At the DFT (r2SCAN) level, the (110) surface of CaScPd2 (space group P4/mmm) shows a WF of 3.17 eV.

According to hybrid DFT (HSE06), SrPH (space group Pnma, #62) has a computed smallest valence-to-conduction band separation at the same k-point of 1.61 eV, a computed band gap including spin-orbit coupling of 1.47 eV, a crystal density of 3.15 g/cm³ and a formation energy with respect to competing phases of 9 meV/atom.

At the DFT (r2SCAN) level, LiCuAl2S4 (space group I-4) shows a volume of 18.9 A^3/atom.

At the DFT (r2SCAN) level, ScNiB4 (space group Pbam, #55) shows a magnetization M of 0.00 μB per atom.

According to r2SCAN+U, the neutral point defect V_O in LiNiNbO4 (space group P4322, #95) (oxygen chemical potential at its upper limit) has a formation energy of 5.94 eV.

At the DFT (r2SCAN) level, the (131) surface of Tb2Zn2Ga3 (space group Cmcm) shows a WF of 3.80 eV.

According to DFT (r2SCAN), Ca3La2Pb3 (space group P63/mcm) has a G of 25 GPa and a modulus of elasticity in tension of 61 GPa.

At the RPA, on RPBE's structures level, the L12 YPt3 (111) surface shows a hydrogen adsorption energy in the random phase approximation of -0.73 eV, an adsorption energy of CO in the random phase approximation of -1.56 eV and an E_ads(H) − E_ads(CO) (RPA) of 0.83 eV.

At the DFT (r2SCAN) level, the (11-20) surface of Zr5AlSn3 (space group P63/mcm) shows a specific surface energy of 1.66 J/m^2.

At the the study of doping limits (r2SCAN, against HSE06's band edges) level, Bi2CdTiO6 (space group R3) shows a depth of the n-type pinning level below the bottom of the conduction band of 1.59 eV and a p-type dopability limit above the valence band edge of 1.45 eV.

According to DFT (r2SCAN), Pd5Al (space group Pnma) has an elongation ratio of the Wulff shape of 1.02, a flatness of the equilibrium crystal habit of 1, a surface area fraction of the dominant form on the equilibrium crystal shape of 29 %, a ⟨γ⟩_Wulff of 1.63 J/m^2, a formation energy of a 5 nm nanoparticle of -0.274 eV per atom and a Wulff crystal sphericity of 0.95.

At the hybrid DFT (HSE06) level, AgTa2F12 (space group P-1, #2) shows a computed smallest valence-to-conduction band separation at the same k-point of 3.24 eV and a computed band gap including spin-orbit coupling of 3.22 eV.

According to DFT (r2SCAN), Zr2MnFe3 (space group R-3m, #166) has a K_0 of 133 GPa.

According to RPBE, the Pd16B3 (111) surface (space group C2/c, #15) has a specific surface energy of 1.16 J/m^2.

According to r2SCAN+rVV10, LiNi2Cu3 (space group Pmma, #51) (remark: the magnetic order is undecided) has a maximum local moment m_max of 0.70 Bohr magnetons, a magnetization of 0.00 T, an abs((N_↑ − N_↓)/(N_↑ + N_↓)) at E_F of 0.00 % and an energetic preference for ferromagnetism over the lowest-lying alternative ordering of -1 meV per magnetic atom.

According to a search for surface states (r2SCAN), Cu2InAlSeS3 (space group P1, #1) (remark: may differ on a face or cut of like energy) has a computed energy depth to which empty surface states extend into the bandgap of 0.00 eV, a computed in-gap extent of occupied surface states above the bulk VBM of 0.00 eV and a computed total in-gap energy width of surface states of 0.00 eV.

According to DFT (r2SCAN), LaNi12B6 (space group Cmc21, #36) has a volume of 10.2 A^3/atom. Measurements on it find a volume of 10.37 Å³/atom (diffraction).

According to an optimally tuned hybrid (PBE-based), corundum-type In2O3 (space group R-3c) has a tuned short-range Fock exchange fraction α of 22.4 % and a Wannier function spread (tuning orbital) of 1.37 Å².

At the DFT (r2SCAN) level, SrPdSi (space group P63/mmc, #194) shows an E_form of -0.70 eV per atom.

According to r2SCANh, cobalt(II) aluminate spinel has a computed electronic band gap of 4.07 eV. In experiments on CoAl2O4 (Fd-3m), the band gap is 3.9 eV (powder, nanostructure, diffuse reflectance).

According to DFT (r2SCAN), the PdSi29N40 (010) surface (space group P1, #1) (remark: may be polar) has a specific surface energy of 2.29 J/m^2.

At the r2SCAN+rVV10 level, CaGdMg2 (space group P4/mmm, #123) shows a G of 19 GPa and a modulus of elasticity in tension of 48 GPa.

According to r2SCAN+rVV10, Mg2ZnSe2S (space group Cmc21, #36) has a G of 21 GPa and a modulus of elasticity in tension of 56 GPa.

According to DFT (r2SCAN), the Pd6Ag3Ge (113) surface (space group P21/m, #11) has a specific surface energy of 1.25 J/m^2.

According to r2SCAN+U+rVV10, SrBiMnFeO6 (space group R3, #146) has a maximum local moment m_max of 3.92 Bohr magnetons, a magnetization of 0.81 T and an energetic preference for ferromagnetism over the lowest-lying alternative ordering of 17 meV per magnetic atom.

At the DFT (r2SCAN) level, delafossite copper(I) ferrite (space group R-3m, #166) shows a crystal density of 5.55 g/cm³, a formation energy with respect to competing phases of 32 meV/atom and a cohesive energy (E_coh) of 4.78 eV per atom. Experiment gives it a density of 5.52 g/cm³ (delafossite, synthetic).

According to DFT (r2SCAN), the TiFe2Co5 (041) surface (space group Pbam, #55) has a WF of 4.70 eV.

According to r2SCAN+rVV10, Eu11Zn6Sb12 (space group C2/m, #12) (remark: the magnetic order is undecided) has a maximum local moment m_max of 6.87 Bohr magnetons, a magnetization of 1.09 T, an abs((N_↑ − N_↓)/(N_↑ + N_↓)) at E_F of 78 % and an energetic preference for ferromagnetism over the lowest-lying alternative ordering of 4 meV per magnetic atom.

At the DFT (r2SCAN) level, Nb2ReMn3 (space group P63/mmc, #194) shows a volume of 14.8 A^3/atom.

At the hybrid DFT (HSE06) level, Sn3SiO8 (space group P3221, #154) shows a computed smallest valence-to-conduction band separation at the same k-point of 3.90 eV.

At the DFT (r2SCAN) level, Ta8Au (space group I4/mmm, #139) shows a crystal density of 16.97 g/cm³, a formation energy with respect to competing phases of -7 meV/atom, a cohesive energy (E_coh) of 7.51 eV per atom and a density of states at the Fermi level of 0.69 per eV per atom.

According to hybrid DFT (HSE06), B1 magnesium selenide has a magnetization M of 0.00 μB per atom.